With vdW-DF-C09, we obtain for Al2GaB3N6 (Cm) (-0.75% uniaxial strain along [010]) a volume of 8.9 Å³/atom. In experiments on WO2 (P21/c), the volume is 11.09 Å³/atom (diffraction). With AM05, we obtain for rutile tungsten dioxide (P4_2/mnm) a volume of 11.0 Å³/atom. In experiments on VN (Fm-3m) at ambient pressure, the volume is 8.82 Å³/atom (293 K, diffraction). Calculations on VN (Fm-3m) (at 10 GPa) with PBEsol yield a volume of 8.2 Å³/atom. With r²SCAN, we obtain for Nb3Ta2C5 (Immm) (+1.5% uniaxial strain along [100]) a volume of 11.3 Å³/atom. With PBE, we obtain for SnBi (I-4m2) a volume of 31.6 Å³/atom. In the lab, unstrained CuInO2 (R-3m) shows a volume of 13.60 Å³/atom (diffraction). Calculations on 2H-copper indium oxide (P6_3/mmc) (-0.8% biaxial strain in the (11-20) plane) with PET-MAD-S 1.6 (machine-learned potential) yield a volume of 13.5 Å³/atom. As measured, Mg (P63/mmc) at ambient pressure has a volume of 23.79 Å³/atom (diffraction). Calculations on hexagonal close-packed magnesium metal (at 1.5 GPa) with r²SCAN yield a volume of 21.7 Å³/atom. Calculations on Al2Cu2Pd2Au3 (P3m1) (+0.75% uniaxial strain along [0001]) with SevenNet-0 (machine-learned potential) yield a volume of 15.3 Å³/atom. With PET-OMat-S (machine-learned potential), we obtain for PdNi3Ge4 (Pm) (-1.6% uniaxial strain along [100]) a volume of 14.4 Å³/atom. With LDA, we obtain for zirconium diselenide (P4_2/nmc) a volume of 22.8 Å³/atom. Calculations on K2MgF4 (I4/mmm) with vdW-DF-cx yield a volume of 15.4 Å³/atom. Calculations on Ru2PtNi (P3m1) (-1.5% biaxial strain in the (0001) plane) with optB88-vdW yield a volume of 13.5 Å³/atom.